First-principles data

Formula  Symmetry  System  observed  Method  Result
PrP3O9·5H2O  P-1  -  -  r2SCAN+rVV10  G-modulus 20 GPa; elastic modulus (E) 51 GPa
Ru3GaGe2  P-3m1  -  -  DFT (r2SCAN)  G-modulus 77 GPa; elastic modulus (E) 207 GPa
La4Te3S  R-3m  wavelength: 633, thickness: 10  -  DFT (r2SCAN)  minimum plasma energy over polarizations 2.80 eV; intermediate-to-maximum principal plasma frequency ratio 1; 633 nm reflectivity 30 %; localised surface plasmon Q factor (−ε1/ε2) for 633 nm light 0.26; L* 49; red–green coordinate a* 12
HfZrO4  P21  -  -  hybrid DFT (HSE06)  calculated minimum vertical gap between the valence and conduction bands 5.85 eV
baddeleyite-type LuOF  -  -  -  Boltzmann equation in r2SCAN+rVV10  wave-like tunneling fraction of the lattice thermal conductivity at 300 K from the Boltzmann transport equation with r2SCAN 4.00 %; ratio of the largest to the smallest principal lattice thermal conductivity at 300 K in r2SCAN with van der Waals interactions 1.66; lattice thermal conductivity along the least conductive direction at 300 K (dispersion-corrected r2SCAN) 5.84 W/(m K); mode-averaged phonon linewidth normalized by frequency at 300 K in r2SCAN with van der Waals corrections 1.8 %; Tr(κL)/3 at 300 K from DFT (r2SCAN) and the Boltzmann transport equation 7.93 W/(m K)
ikunolite (Bi4S3)  -  -  -  r2SCAN+D4  four-phonon scattering rate of heat-carrying phonons normalized to their total rate at 300 K (Boltzmann equation, r2SCAN functional) 16.0 %; r2SCAN BTE mean free path Λ50 at 50% thermal conductivity accumulation at 300 K 14.0 nm
La4IrHg  F-43m  -  -  DFT (r2SCAN)  bulk elastic modulus 54 GPa
LiAlTe2  I-42d  temperature: 300, mass of: Li, mass: 64.0  -  Boltzmann equation in r2SCAN, with Li's mass set to 64  relative coherence contribution to the lattice thermal conductivity at 300 K (BTE, r2SCAN, one element's mass changed) 2.13 %; four-phonon scattering fraction for heat-carrying modes at 300 K from the Boltzmann transport equation with r2SCAN and an altered atomic mass for one element 13.2 %; κ-weighted median phonon MFP at 300 K with mass substitution on one element (Boltzmann transport, r2SCAN meta-GGA) 88.7 nm; lattice thermal conductivity along the a axis at 300 K from the Boltzmann transport equation in r2SCAN with the atomic mass of one element changed 3.52 W/(m K); b-axis lattice thermal conductivity at 300 K (BTE, r2SCAN) with the atomic mass of one element changed 3.52 W/(m K); c-axis lattice thermal conductivity at 300 K from the Boltzmann transport equation in r2SCAN with the atomic mass of one element altered 4.14 W/(m K)
MoSeS  R3m  -  -  TASK  excess of the minimum direct energy gap over Eg (DFT, TASK functional) 0.58 eV
Al2SnTe  I-42d  -  -  HSEsol, of the electrons alone, at long wavelengths  optical birefringence 0.038; index of refraction (n) 3.314
Zr3Sn  Pm-3m  -  -  DFT (r2SCAN)  formation energy per atom -0.39 eV/atom
Cu2Zn3(PO4)4  P1  -  -  r2SCAN+U  formation energy per atom -1.91 eV/atom
LiMgH3  R3c  -  -  DFT (r2SCAN)  band strength A of the most intense infrared absorption 2188 km/mol per formula unit; volume-normalised total infrared band strength 183.66 km/mol per Å³; fraction of the total IR intensity in the strongest line 25 %; highest zone-centre vibrational wavenumber excluding the longitudinal-optical (LO) shift 1430 cm⁻¹
half-Heusler TiNiSn  -  -  -  r2SCAN+rVV10  magnetization M 0.00 μ_B/atom
chalcopyrite CuGaSe2  -  -  formation enthalpy -316.6 kJ/mol  hybrid DFT (HSE06)  formation energy per atom -0.64 eV/atom
ilmenite-type MgGeO3  R-3  temperature: 300  -  Boltzmann equation in the hybrid HSE06+D3  average κL at 300 K (HSE06, BTE) 19.63 W/(m K); κL along the lowest-κ direction at 300 K (HSE06, BTE) 16.91 W/(m K); κL,max/κL,min at 300 K (HSE06, BTE) 1.24; average phonon broadening relative to mode frequency at 300 K from the BTE with the HSE06 hybrid functional 1.06 %; wave-like tunneling fraction of κL at 300 K from the Boltzmann transport equation with HSE06 1.82 %
Ca4As2O9  P-3c1  -  -  hybrid DFT (HSE06)  lattice contribution to the a-axis thermal conductivity at 300 K (HSE06 + BTE) 2.41 W/(m K); bb component of the lattice thermal conductivity tensor at 300 K (BTE with HSE06 force constants) 2.41 W/(m K); HSE06 lattice thermal conductivity κ_lat in the c direction at 300 K from the phonon Boltzmann equation 2.69 W/(m K); HSE06 BTE mean free path Λ50 at 50% thermal conductivity accumulation at 300 K 15.6 nm; HSE06-BTE average κ_lat at 300 K with no isotope scattering 2.53 W/(m K); proportion of heat-carrying phonon scattering due to 4-phonon interactions at 300 K (Peierls-Boltzmann equation, HSE06 hybrid functional) 9.1 %
Cs6PbSe4  P63mc  (10-10) surface plane  -  r2SCAN+rVV10  surface energy σ 0.24 J/m2
Sc5TeSe5  C2/m  -  -  the Boltzmann equation for a metal (on r2SCAN's electron-phonon coupling, with PBEsol's spin-orbit correction)  r2SCAN electron mean free path at 300 K, including any spin-orbit correction 4.4 nm; phonon contribution to the electrical resistivity at 300 K 48.13 micro-ohm cm; r2SCAN square-wire resistivity ρ (w = 8 nm, T = 300 K, any SOC correction included) 51.1 micro-ohm cm; τ_Drude (300 K, r2SCAN, SOC-corrected where applicable) 8.4 fs; maximum-to-minimum directional resistivity ratio from r2SCAN with any spin-orbit coupling correction 1.60; minimum over directions of the phonon-limited resistivity ρ at 300 K (r2SCAN, with SOC correction if any) 39.43 micro-ohm cm
Cr2TeO6  P42/mnm  -  -  r2SCAN+U  phonon mean free path at 50% cumulative lattice thermal conductivity at 300 K (BTE, r2SCAN+U) 125.9 nm; 4-phonon to total scattering rate ratio τ_4ph⁻¹/τ_tot⁻¹ for heat-carrying modes (phonon BTE, r2SCAN+U, 300 K) 3.0 %
SrZnBi2  I4/mmm  -  -  DFT (r2SCAN)  formation energy per atom -0.54 eV/atom
YbPb  P4/mmm  -  formation enthalpy -116.9 kJ/mol (298 K, Knudsen effusion mass spectrometry)  DFT (r2SCAN)  formation energy per atom -0.64 eV/atom
CaPtCd  Pnma  -  -  Ziman's formula (on r2SCAN's electron-phonon coupling, with PBEsol's spin-orbit correction)  phonon-limited TCR at 300 K (r2SCAN, including any SOC correction) 0.348 % per K
Mg7Si8O22(O2)  C2/m  -  -  DFT (r2SCAN)  calculated Eg 4.02 eV
Sc2Se3  Fddd  -  -  DFT (r2SCAN)  formation energy per atom -1.97 eV/atom
Zr6Nb2O17  C2  -  -  r2SCANh  high-frequency dielectric constant 5.29; lowest Γ-point optical vibrational wavenumber 8 cm⁻¹; highest Γ-point phonon frequency including LO–TO splitting 851 cm⁻¹
CeCo9Ge4  I4/mcm  -  -  DFT (r2SCAN)  atomic volume 13.2 A^3/atom
Sr3Ge2O7  I4/mmm  -  -  DFT (r2SCAN)  atomic volume 12.1 A^3/atom
BaSb2O6  P-31m  -  -  hybrid DFT (HSE06)  calculated Eg 4.83 eV
ZrSnO4  P2/c  temperature: 300, grain: 20  -  DFT (r2SCAN)  lattice thermal conductivity along the c axis at 300 K (BTE, r2SCAN) 13.16 W/(m K)
CuAu-I ordered InGaAs2  P-4m2  (110) surface  -  r2SCAN+rVV10  surface energy σ 0.91 J/m2
Hf3GeC  Cmcm  (011) surface plane  -  DFT (r2SCAN)  E_vac − EF 3.75 eV